How well do first-principles methods describe Li2AgAl (F-43m)?

Lattice constant a. Calculations give 6.306 Å with DFT-PBE, 6.227 Å with DFT-PBEsol and 6.252 Å with DFT-r2SCAN. Experiment gives 6.35 Å.

Volume. Calculations give 15.45 Å³/atom with PET-MAD-S 1.6 (machine-learned potential), 15.67 Å³/atom with DFT-PBE, 16.38 Å³/atom with BLYP, 15.27 Å³/atom with r2SCAN+rVV10, 15.13 Å³/atom with PET-OMAD-S (machine-learned potential), 15.3 Å³/atom with WC, 15.68 Å³/atom with PET-OMat-S (machine-learned potential), 15.48 Å³/atom with rSCAN, 15.6 Å³/atom with DFT-HSE06, 15.09 Å³/atom with DFT-PBEsol, 14.91 Å³/atom with SCAN, 14.52 Å³/atom with DFT (LDA), 15.43 Å³/atom with DFT-r2SCAN and 15.98 Å³/atom with LAK. Measurements give 16.00 Å³/atom (diffraction).